DFT results

| Formula | Symmetry | Case | observed | Functional | Remark | Result |
|---|---|---|---|---|---|---|
| MnP-type PdGe | Pnma | - | - | anisotropic Eliashberg theory in r2SCAN | - | anisotropic Eliashberg T_c (r2SCAN, with any spin-orbit correction) 0.0 K |
| SnPbS2 | P21/m, monoclinic | temperature: 300 | SnPbS2 (alloy, Pnma): thermal conductivity = 0.4 W/(m K) (95% dense, 295 K, laser flash) | r2SCAN+rVV10 | - | κ_ph ∥ c (300 K, BTE, r2SCAN) 1.75 W/(m K) |
| Mg6Pd3Sn | P4/mmm | - | - | DFT (r2SCAN) | - | volume per atom 18.7 Å³ per atom |
| GaAl4As5 | R3m | - | - | HSE06 with spin-orbit coupling where it matters, over all directions | - | effective mass of electrons 0.30 m0 |
| lithium monophosphide (LiP) | P3221, trigonal | - | - | r2SCAN+D4 | - | calculated smallest valence-to-conduction band separation at the same k-point 0.83 eV |
| Nb2SnCoO8 | C2/m, monoclinic | - | - | r2SCAN+U, with HSE06's ε∞ | - | highest Γ-point phonon frequency including LO–TO splitting 843 cm^-1; zero-frequency birefringence 7.60 |
| HfCdS3 | R-3, rhombohedral | gap: HSE06, wavelength: 193, period: 100, width: 30, height: 150 | - | an index that was given by hand | with an index that was given by hand | wire-grid extinction ratio (ER) at λ = 193 nm 47.1 dB; WGP transmission T (λ = 193 nm) 28 %; film RI at 193 nm 2.23; 193 nm k value of the film 1.12 |
| GaInMgTe2Se2 | P1, triclinic | - | - | r2SCAN+rVV10 | - | magnetic moment 0.00 μB/atom |
| thallium(III) fluoride (TlF3) | R-3c, rhombohedral | - | - | r2SCAN, without spin-orbit coupling, over all directions | - | effective mass of electrons 0.49 m0 |
| YInTe2 | R-3m | - | - | hybrid DFT (HSE06) | - | calculated smallest valence-to-conduction band separation at the same k-point 1.24 eV |
| Al7MgO | P4/nmm, tetragonal | - | - | DFT (r2SCAN) | - | volume per atom 15.2 Å³ per atom |
| Mn2Ta | Fd-3m, cubic | - | - | DFT (r2SCAN) | - | magnetic moment 0.00 μB/atom |
| Al4Co8Fe3Ti | Pm-3m, cubic | - | - | DFT (r2SCAN) | - | magnetic moment 1.00 μB/atom |
| MgZnS2 | I-42d | temperature: 300, mass of: Zn, mass: 24.3 | - | Boltzmann equation in r2SCAN, with Zn's mass set to 24.3 | - | share of κ_lat due to interband phonon tunnelling at 300 K (r2SCAN, Boltzmann equation, mass substitution on one element) 1.39 %; Γ_4ph/Γ_total of heat-carrying phonons at 300 K (r2SCAN, BTE, mass of one element changed) 12.6 %; phonon MFP at 50% κ_L accumulation at 300 K from the r2SCAN BTE with the atomic mass of one element modified 104.1 nm; κ_ph,a (300 K, r2SCAN BTE, modified mass for one atomic species) 30.92 W/(m K); κ_L along b at 300 K (r2SCAN, phonon BTE, modified mass for one element) 30.92 W/(m K); κ_L along c at 300 K (r2SCAN BTE, mass of one atomic species changed) 31.96 W/(m K) |
| PbSr3O4 | R3m, rhombohedral | - | - | DFT (r2SCAN) | - | crystallographic density D_x 6.35 g/cm³; E_compound − E_competing phases 12 meV atom⁻¹; atomization energy per atom 4.96 eV per atom |
| NiGeBr | P4/nmm | - | - | a learned potential, on a structure that the potential relaxed and DFT didn't | - | equilibrium volume V_0 from ML force field relaxation only (no DFT relaxation) 21.97 Å³ per atom; ΔE_f with both energy and relaxation from an ML potential instead of DFT -0.235 eV per atom; MLIP energy above competing phases (MLIP-relaxed structure, no DFT relaxation) 266 meV atom⁻¹ |
| Cu3Ba2NaS5 | C2/m, monoclinic | - | - | DFT (r2SCAN) | - | r2SCAN ω_min over optical modes at Γ and cell-doubling modes 27 cm^-1 |
| GaGe8As | R3m, rhombohedral | temperature: 300 | - | Boltzmann equation in the hybrid HSE06 | - | direction-averaged lattice thermal conductivity κ_lat at 300 K from the HSE06 phonon BTE 43.09 W/(m K); lattice contribution to the thermal conductivity at 300 K, minimized over direction (Boltzmann equation, HSE06 hybrid functional) 37.08 W/(m K); ratio of maximum to minimum directional lattice thermal conductivity at 300 K from the Boltzmann transport equation with HSE06 1.24; phonon ⟨Γ/ω⟩ at 300 K (HSE06, BTE) 0.45 %; off-diagonal share of the lattice thermal conductivity at 300 K in an HSE06 BTE calculation 0.47 % |
| Au6HfSc2 | I4/mmm, tetragonal | - | - | DFT (PBEsol) | - | shear modulus 55 GPa; Young's modulus 148 GPa |
| Ba3FeWMoO9 | P4mm | - | - | DFT (r2SCAN) | - | shear modulus 85 GPa; Young's modulus 210 GPa |
| Y3Au3Bi4 | R3m | - | - | hybrid DFT (HSE06) | - | calculated energy gap 0.00 eV |
| GeAsH | P3m1, trigonal | - | - | r2SCAN+rVV10 | - | volume per atom 20.2 Å³ per atom |
| Pd4BaSb4 | Cmcm, orthorhombic | - | - | DFT (r2SCAN) | - | crystallographic density D_x 8.15 g/cm³; E_compound − E_competing phases 122 meV atom⁻¹; atomization energy per atom 3.73 eV per atom; N(E_F) 0.42 per eV per atom |
| CoFeP2 | P21/m, monoclinic | - | - | DFT (r2SCAN) | - | crystallographic density D_x 6.56 g/cm³; E_compound − E_competing phases 15 meV atom⁻¹; atomization energy per atom 4.52 eV per atom; N(E_F) 0.23 per eV per atom |
| LiZrPdIn | F-43m | - | - | hybrid DFT (HSE06) | - | calculated smallest valence-to-conduction band separation at the same k-point 1.44 eV; crystallographic density D_x 7.74 g/cm³; E_compound − E_competing phases -72 meV atom⁻¹ |
| InGeSiP | Pmm2, orthorhombic | - | - | r2SCAN, of the electrons alone, at long wavelengths | - | optical anisotropy Δn 0.092; refractive index n 3.440 |
| K2SrBeI4Br2 | Cmc21 | temperature: 300 | - | DFT (r2SCAN) | - | maximum directional lattice thermal conductivity at 300 K from the Boltzmann transport equation with r2SCAN 0.34 W/(m K); Tr(κ_L)/3 of the isotopically pure material at 300 K (BTE, r2SCAN functional) 0.29 W/(m K); 4ph scattering rate Γ_4ph normalised by the total rate for heat-carrying modes at 300 K (BTE with r2SCAN force constants) 18.7 %; r2SCAN BTE mean free path Λ_50 at 50% thermal conductivity accumulation at 300 K 9.3 nm; lattice thermal conductivity along the a axis at 300 K from the Boltzmann transport equation with r2SCAN 0.27 W/(m K); b-axis κ_l at T = 300 K obtained by solving the BTE with the r²SCAN functional 0.25 W/(m K) |
| Mg2ZnN2 | P3m1 | (11-20) surface | - | DFT (r2SCAN) | - | ionization potential (IP) 4.21 eV |
| Sn2Ag3Ge3P6 | I-43m, cubic | - | - | r2SCAN+rVV10 | - | E_form -0.07 eV per atom |
| CoMnB2 | Pmn21, orthorhombic | - | - | r2SCAN, Reuss's bound at 300 K | - | B_R (300 K, r2SCAN) 234.1 GPa |
| RhAlO3 | R3m, rhombohedral | - | - | r2SCAN, Reuss's bound at 300 K | - | B_R (300 K, r2SCAN) 234.0 GPa |
| Ga3Li | P42/mnm, tetragonal | - | - | DFT (r2SCAN) | - | width of the hyperbolic energy window 0.00 eV; CIELAB chroma 1; L* colour parameter 92; red–green coordinate a* 1; b* 1; plasma energy (minimum over polarisation directions) 6.52 eV |